formula, symmetry, method, calculated band gap [eV], experimental value
MgRuSe4, P21/c, HSE06, 1.3, -
Mg3VS4, P63/mmc, HSE06, 3.3, -
eta-Mn3N2, -, r²SCAN, 0.0, -
TlSe-type In0.5Ga0.5Te, -, HSE06, 0.2, -
trigonal CaHfTeO6, P312, r²SCAN, 3.5, -
orthorhombic Ba2WO5, Cmc21, DD-RSH-CAM with spin-orbit coupling, 6.2, "Ba2WO5 (Pnma): band gap 3.9 eV (powder, UV-vis diffuse reflectance)"
monoclinic LaTaO4, C2/c, HSE06, 5.7, -
orthorhombic CsInSb4, Fdd2, r2SCAN+rVV10, 0.6, -